First-principles data

Compound  Symmetry  System  observed  Theory  Ionization potential (IP) [eV]
(100)-oriented cubic BaSnO₃ surface  No. 221  terminated by SnO₂ over BaO, from the bulk band edges  BaSnO3 (Pm-3m): ionisation energy = 7.01 eV  HSE06  6.59
Cs2KMn3F12  C2/c  (111) surface, ending in CsF (out of CsF2) over F, CsF (out of CsF2) and F, from the bulk band edges  -  r2SCAN+U  6.25
(110)-oriented ZnGaAlTe₄ surface  No. 82  terminated by half a layer of GaTe₂ over Te, from the bulk band edges  -  HSE06  6.07
(010)-oriented AgSbSO₂F₆ surface  No. 14  terminated by O (out of SO) over F, O, S (out of SO), 2 F, Ag (out of AgSb), Sb (out of AgSb), 2 F, O (out of SO), F, F, F, O, S (out of SO) and 2 F, from the bulk band edges  -  r2SCAN  8.37
(110)-oriented MgBeSn₂As₄ surface  No. 82  terminated by BeSnAs₂ over As, from the bulk band edges  -  HSE06  5.54
(112̄)-oriented NiPS₃ surface  No. 12  terminated by S over S, Ni, P and S, from the bulk band edges  NiPS3 (C2/m): ionisation energy = 6.2 eV (UV photoelectron spectroscopy)  r2SCAN+rVV10  6.21
(001)-oriented Zr₂Pt₂GaBi surface  No. 122  terminated by Zr₂GaBi over 2 Pt, from the bulk band edges  -  HSE06  4.38
K2SrCr2O8  R-3m  (0001) surface, ending in K over 3 O, from the bulk band edges  -  HSE06  6.02